formula & symmetry & system & measured & functional & remark & atomic volume [Å^3/atom] \\
\hline
As1 Ca4 Cd1 & P4/mmm, #123 & - & - & DFT-r2SCAN & - & 32.4 \\
Cu2 La1 Lu1 O2 Te2 & P4mm, #99 & - & - & DFT-HSE06 & - & 19.4 \\
Cr1 Li2 O2 & P-3m1, #164 & - & - & r²SCAN+rVV10 & not the ground state & 12.6 \\
Cr1 Mn2 Ni1 & P4/mmm, #123 & uniaxial strain ∥ [100]: +0.75% & - & MEAM (force field) & - & 12.0 \\
Ge9 Si7 & P3m1, #156 & uniaxial strain ∥ [0001]: +0.8% & - & PET-OMat-S (machine-learned potential) & - & 22.3 \\
In3 S1 Se1 & P2/m, #10 & - & - & DFT (LDA) & - & 24.2 \\
SrCaF4 & I41/amd & - & - & DFT-HSE06 & - & 15.0 \\
MnAlGe & Pnma & - & MnAlGe (P4/nmm): volume = 15.15 Å³/atom (diffraction) & PET-OMat-S (machine-learned potential) & - & 13.2 \\
MAX-phase Nb2GeC & - & - & - & PET-OMat-S (machine-learned potential) & - & 14.6 \\
Br5 Cs2 I1 Ti1 & I4mm, #107 & - & - & optPBE-vdW & - & 36.9 \\
Al3 In1 P1 Sb3 & Pmm2, #25 & - & - & DFT-HSE06 & - & 28.1 \\
BaSrCd2Zn2 & P-3m1 & - & - & PET-OMAD-S (machine-learned potential) & - & 27.5 \\